First-principles data

compound; symmetry; case; theory; result; lab value
face-centered cubic cobalt; -; -; DFT (LDA); "mean density of states in a window of roughly ±0.2 eV centred on EF 1.156 states/eV per atom; mean Fermi speed 3.692 10⁵ m/s; spin polarisation in the vicinity of the Fermi level -67.29 %; maximum spin magnetic moment on a single atom 1.618 μB"; Co (cubic close-packed (fcc), nanocrystalline, Fm-3m): ordered moment = 1.8 μB (film, 21.6 nm, for Co, 300 K, SQUID magnetometry)
Si7C; P-43m; +1% uniaxial strain along [001]; LAK; mean density of states in a window of roughly ±0.2 eV centred on EF 0.010 states/eV per atom; -